Simulation summary

* demicheleite-(I) (BiSI): PBE0 (remark: it relaxed far from the starting structure) calculated minimum direct band gap 3.32 eV; vs experiment: smallest direct gap = 1.63 eV (room-temperature photoluminescence peak)
* beta-FeSe (space group P4/nmm): PBE+U calculated minimum direct band gap 2.20 eV
* triclinic Hg$_7$InS$_6$Cl$_5$ (space group P$\bar{1}$), geometry optimized at the r²SCAN+rVV10 level: r²SCANh calculated minimum direct band gap 2.51 eV
* α-V2O5 (space group Pmmn): HSEsol calculated minimum direct band gap 3.92 eV; vs experiment: smallest direct gap = 2.3 eV (powder, diffuse reflectance)
* monoclinic InSb$_2$Se$_4$Br (space group C2/m): HSE06+D3 calculated minimum direct band gap 1.64 eV; vs experiment: band gap = 1.35 eV (UV-vis diffuse reflectance)
* layered monoclinic GeS$_2$, geometry optimized at the r²SCAN+rVV10 level: PBE0 (remark: it relaxed far from the starting structure) calculated minimum direct band gap 4.19 eV
* orthorhombic CsB$_3$O$_5$ (space group P2$_1$2$_1$2$_1$): vdW-DF-cx calculated minimum direct band gap 5.66 eV; vs experiment: optical gap = 7.42 eV (absorption edge)
* alpha-CsCl: r²SCAN0 calculated minimum direct band gap 7.72 eV; vs experiment: band gap = 8.3 eV (CsCl type, mostly low-temperature values)
* CdI2-type MnI$_2$: optB88-vdW calculated minimum direct band gap 1.54 eV; vs experiment: MnI2 (P-3m1): band gap = 4.4 eV (film, 1 layer, scanning tunnelling microscopy and spectroscopy)
* K3SmGa3B12S12I (space group P6322): PBE0 (remark: 4f levels left out) calculated minimum direct band gap 4.15 eV; vs experiment: optical gap = 2.35 eV (diffuse reflectance)
* tetragonal CsInCl$_3$ (space group I4/m), geometry optimized at the r²SCAN+rVV10 level: r²SCAN0 calculated minimum direct band gap 3.53 eV; vs experiment: optical gap = 2.9 eV (charge-ordered distorted double perovskite, 300 K, optical absorbance in diamond anvil cell)
* orthorhombic PbBiO$_2$Cl (space group Cmcm): HSEsol calculated minimum direct band gap 3.00 eV; vs experiment: optical gap = 2.45 eV (at an unstated temperature, by diffuse reflectance, on a powder)